Task: estimate the r2SCAN result for MgZn4Se5 in P3m1.
Answer: formation enthalpy -1.0 eV per atom

Q: What does r2SCAN give for Sc3Ni2Si3 in Cmcm?
A: The formation enthalpy is -0.9 eV per atom.

Task: estimate the r2SCAN result for MnFeAl4 in P4/mmm.
Answer: formation enthalpy -0.2 eV per atom

Q: What does r2SCAN+rVV10 give for monazite-type CaSO4 in P21/c?
A: The formation enthalpy is -2.4 eV per atom.
Measurements on CaSO4 (Cmcm) find a formation enthalpy of -1434 kJ/mol (high-temperature oxide melt solution calorimetry).

Q: What does r2SCAN+rVV10 give for In2GeSe in I-42d?
A: The formation enthalpy is -0.3 eV per atom.

Q: What does r2SCAN give for Hf2ZrC3 in P-3m1?
A: The formation enthalpy is -1.1 eV per atom.

Task: estimate the r2SCAN result for CaNi4P3 in P4/mmm.
Answer: formation enthalpy -0.8 eV per atom

Task: estimate the r2SCAN result for Zr2Al in I4/mcm.
Answer: formation enthalpy -0.4 eV per atom